SbTe5 (P2/m) by OFR2 => density of electronic states g(E) within roughly 0.2 eV on either side of the Fermi level 0.452 states/eV per atom
V2NbMo (P4/mmm), on the lattice of V2NbFe by r2SCAN => density of electronic states g(E) within roughly 0.2 eV on either side of the Fermi level 1.209 states/eV per atom, mean magnitude of the group velocity on the Fermi surface 4.346 10⁵ m/s
delafossite CoO₂Pt by r2SCAN => density of electronic states g(E) within roughly 0.2 eV on either side of the Fermi level 0.132 states/eV per atom, modulus of rigidity (Hill average) 115.6 GPa, Hill Young's modulus EH 302.9 GPa, C11 391.2 GPa, C12 167.2 GPa, C13 158.7 GPa
HfNbAsP (P-6m2), on the lattice of HfZrAsP by rVV10 => density of electronic states g(E) within roughly 0.2 eV on either side of the Fermi level 0.499 states/eV per atom
FeTe (Fm-3m) by PBEsol (remark: not the ground state) => density of electronic states g(E) within roughly 0.2 eV on either side of the Fermi level 2.176 states/eV per atom, mean magnitude of the group velocity on the Fermi surface 2.229 10⁵ m/s, spin polarization near the Fermi level -75.57 %, largest local spin magnetic moment μ_spin 2.324 Bohr magnetons [experimental value: FeTe (P4/nmm): ordered moment 2 μB (for Fe)]
CaYIrRh3 (R3m), +1.2% shear strain between [0001] and [1-100] by HSEsol => density of electronic states g(E) within roughly 0.2 eV on either side of the Fermi level 0.574 states/eV per atom, strain energy Es 0.465 meV per atom, shearing stress 0.727 GPa
Al₆NiZn₂ (P6̄2m) by r2SCAN => density of electronic states g(E) within roughly 0.2 eV on either side of the Fermi level 0.283 states/eV per atom
MgN₂Sc₄Ti₂Zn (I4/mmm) by r²SCAN+rVV10 => density of electronic states g(E) within roughly 0.2 eV on either side of the Fermi level 0.496 states/eV per atom
Pt₃Se₄Te₂ (P3m1), +0.8% uniaxial strain along [11-20] by OFR2 => density of electronic states g(E) within roughly 0.2 eV on either side of the Fermi level 0.314 states/eV per atom
Al₄InLa₂Zn₃ (Amm2) by HSE06 => density of electronic states g(E) within roughly 0.2 eV on either side of the Fermi level 0.215 states/eV per atom
CuGeSr (P6₃/mmc) by HSE06 => density of electronic states g(E) within roughly 0.2 eV on either side of the Fermi level 0.465 states/eV per atom
fcc platinum, +3% uniaxial strain along [001], other dimensions held by SCAN => density of electronic states g(E) within roughly 0.2 eV on either side of the Fermi level 1.672 states/eV per atom, mean magnitude of the group velocity on the Fermi surface 4.527 10⁵ m/s, Drude ħω_p (rms average over x, y and z) 9.041 eV, intraband plasma energy for polarisation parallel to the basal plane 9.062 eV, unscreened plasma frequency along c 8.999 eV, ρ × λ (directional average) 3.620 10⁻¹⁶ Ω m² [experimental value: unstrained Pt (Fm-3m): plasma energy 6.6 eV (300 K, infrared Drude fit), plasma energy 5.1 eV, plasma energy 5.15 eV (Drude fit by eye to infrared optical constants)]
Mo₄W₅ (P3̄m1), on the lattice of Ta4W5 by r2SCAN => density of electronic states g(E) within roughly 0.2 eV on either side of the Fermi level 0.498 states/eV per atom
Fe₅S₄ (I4/m) by vdW-DF-cx => density of electronic states g(E) within roughly 0.2 eV on either side of the Fermi level 1.095 states/eV per atom, spin polarization near the Fermi level -32.07 %, largest local spin magnetic moment μ_spin 2.648 Bohr magnetons
IrO2 (P42/mnm), +3% uniaxial strain along [001], other dimensions held by MS-B86bl => density of electronic states g(E) within roughly 0.2 eV on either side of the Fermi level 0.509 states/eV per atom, strain energy Es 18.18 meV per atom, uniaxial tensile stress (negative in compression) 18.03 GPa
Heusler Fe₂GaMn by OFR2 (remark: not the ground state) => density of electronic states g(E) within roughly 0.2 eV on either side of the Fermi level 0.356 states/eV per atom, mean magnitude of the group velocity on the Fermi surface 1.758 10⁵ m/s, spin polarization near the Fermi level 73.89 %, largest local spin magnetic moment μ_spin 2.360 Bohr magnetons
AuNiPb₂ (P3̄m1) by vdW-DF2 => density of electronic states g(E) within roughly 0.2 eV on either side of the Fermi level 0.669 states/eV per atom, mean magnitude of the group velocity on the Fermi surface 6.172 10⁵ m/s
In₃Rh₂Sc₃ (P6̄2m) by MS2 => density of electronic states g(E) within roughly 0.2 eV on either side of the Fermi level 0.643 states/eV per atom
PdSi₂ (I4/mcm), on the lattice of CoSi2 by TM => density of electronic states g(E) within roughly 0.2 eV on either side of the Fermi level 0.227 states/eV per atom
Nb₃Ta₄ (I4/mmm) by MS-PBEl => density of electronic states g(E) within roughly 0.2 eV on either side of the Fermi level 1.378 states/eV per atom
HfIr₂Sc (Cmmm) by r²SCAN+SOC => density of electronic states g(E) within roughly 0.2 eV on either side of the Fermi level 0.421 states/eV per atom, mean magnitude of the group velocity on the Fermi surface 5.644 10⁵ m/s
AgHfZn4 (P6/mmm) by rMS-RPBEl => density of electronic states g(E) within roughly 0.2 eV on either side of the Fermi level 0.384 states/eV per atom
tetragonal YC2 (I4/mmm), -1% biaxial strain in the (001) plane by HSE06 => density of electronic states g(E) within roughly 0.2 eV on either side of the Fermi level 0.221 states/eV per atom, mean magnitude of the group velocity on the Fermi surface 10.64 10⁵ m/s, strain energy Es 2.375 meV per atom, mean in-plane stress σ∥ (positive = tensile) -2.770 GPa
fluorite-type cobalt disilicide, +6.75% shear strain between [110] and [001] by HSE03 => density of electronic states g(E) within roughly 0.2 eV on either side of the Fermi level 0.282 states/eV per atom, mean magnitude of the group velocity on the Fermi surface 8.827 10⁵ m/s, strain energy Es 17.13 meV per atom, shearing stress 6.144 GPa
AlMoTi₄ (P4/mmm) by PBEsol => density of electronic states g(E) within roughly 0.2 eV on either side of the Fermi level 1.248 states/eV per atom, Drude ħω_p (rms average over x, y and z) 4.453 eV, intraband plasma energy for polarisation parallel to the basal plane 5.334 eV, unscreened plasma frequency along c 1.607 eV, ρ × λ (directional average) 8.026 10⁻¹⁶ Ω m², basal-plane resistivity scaling figure of merit (ρ0λ) 5.660 10⁻¹⁶ Ω m²
Na3Pd (I4/mmm) by HSE06 => density of electronic states g(E) within roughly 0.2 eV on either side of the Fermi level 0.277 states/eV per atom, mean magnitude of the group velocity on the Fermi surface 8.400 10⁵ m/s
Bi₃Sn (Pmm2) by PBEsol => density of electronic states g(E) within roughly 0.2 eV on either side of the Fermi level 0.609 states/eV per atom, modulus of rigidity (Hill average) 8.15 GPa, Hill Young's modulus EH 23.04 GPa, Hill-averaged Poisson ratio 0.414, longitudinal acoustic velocity (polycrystalline average) 2.382 km s⁻¹, S-wave velocity of the polycrystalline material 0.914 km s⁻¹
Nb₂Ru (P3̄m1), at 4 GPa by r2SCAN => density of electronic states g(E) within roughly 0.2 eV on either side of the Fermi level 0.431 states/eV per atom
AgTi₂ (I4/mmm), +2% uniaxial strain along [100], other dimensions held by LDA => density of electronic states g(E) within roughly 0.2 eV on either side of the Fermi level 0.782 states/eV per atom, mean magnitude of the group velocity on the Fermi surface 3.149 10⁵ m/s, strain energy Es 3.764 meV per atom, uniaxial tensile stress (negative in compression) 3.927 GPa
AlInSc₄ (P6̄m2), +4.5% shear strain between [0001] and [1-100] by LDA (VWN) => density of electronic states g(E) within roughly 0.2 eV on either side of the Fermi level 1.427 states/eV per atom
Si₃Te₄ (R3̄m) by optB86b-vdW (remark: doubtful) => density of electronic states g(E) within roughly 0.2 eV on either side of the Fermi level 0.492 states/eV per atom
D019 Ni₃Sn, +2.4% uniaxial strain along [1-100], other dimensions held by LDA => density of electronic states g(E) within roughly 0.2 eV on either side of the Fermi level 0.637 states/eV per atom